Computed values

Si₂P₂O in #36 by SevenNet-0+D3(BJ) (machine-learned potential) (remark: without LO-TO splitting) -> highest phonon wavenumber at q = 0 (without LO–TO splitting) 705 cm⁻¹
Sn2S2SeTe in P3m1 by PBE+D3(BJ) -> atomic volume 25.0 Å³/atom
2H delafossite copper(I) aluminate, (0001)-plane biaxial strain: +2.4% by PBEsol -> ε_s 9.5 [observed: unstrained CuAlO2 (R-3m): static permittivity 9.3 (single crystal, in the basal plane, infrared reflectance and fringe fit)]
CoPd₃Si₄ in #6 by PET-OMat-S (machine-learned potential) -> atomic volume 14.2 Å³/atom